{"formula": "rhombohedral Sn3PO4F3", "sg": "R3", "xc": "r2SCAN+rVV10", "magnetization M [μ_B/atom]": 0.00}
{"formula": "Fe6As2P", "sg": "Amm2", "xc": "DFT (r2SCAN)", "cell volume per atom [Å3/atom]": 12.6}
{"formula": "Rb2C2O4", "sg": "Pbam", "xc": "r2SCAN+rVV10", "cell volume per atom [Å3/atom]": 15.6, "lab value": "volume 16.09 Å³/atom (diffraction)"}
{"formula": "KScSe2", "sg": "R-3m", "xc": "DFT (r2SCAN)", "ΔHf [eV per atom]": -1.88}
{"formula": "orthorhombic CuRbF4", "sg": "Pmmn", "xc": "DFT (r2SCAN)", "cell volume per atom [Å3/atom]": 14.3}
{"formula": "tetragonal PtIrMn2", "sg": "P4/mmm", "xc": "DFT (r2SCAN)", "maximum local moment m_max [μB]": 3.77, "energetic preference for ferromagnetism over the lowest-lying alternative ordering [meV per magnetic atom]": -153.9}
{"formula": "monoclinic BiYRb2S4", "sg": "P2/c", "xc": "r2SCAN+rVV10", "ΔHf [eV per atom]": -1.56}
{"formula": "trigonal Al3RhNi2", "sg": "P-3m1", "xc": "DFT (r2SCAN)", "ΔHf [eV per atom]": -0.80}